First-principles data

| crystal | space group | case | functional | cell volume per atom [Å³ per atom] | lab value |
|---|---|---|---|---|---|
| Al₄N₂PSb | Pm, monoclinic | - | SevenNet-0 (machine-learned potential) | 15.9 | - |
| TeO2 | Fdd2 | - | r2SCAN meta-GGA | 16.0 | TeO2 (P41212): volume 14.70 Å³/atom (diffraction) |
| Be₃HgS₂Te₂ | P3m1, trigonal | - | r²SCAN+SOC | 23.0 | - |
| AgLiZr | P4/nmm, tetragonal | - | DFT-LDA | 17.4 | - |
| LaLu₂NO₂ | P3̄m1, trigonal | - | r²SCAN+SOC | 14.3 | - |
| Ga₄SSeTe₄ | P1, triclinic | - | MACE-MPA-0 (machine-learned potential) | 30.6 | - |
| Y2CuZnAs2O2 | P-4m2 | - | BEEF-vdW | 17.4 | - |
| N₅Nb₄ | I4/m, tetragonal | (001) in-plane biaxial strain of +1.6% | HSE06 hybrid DFT | 11.3 | unstrained N5Nb4 (I4/m): volume 11.28 Å³/atom (diffraction) |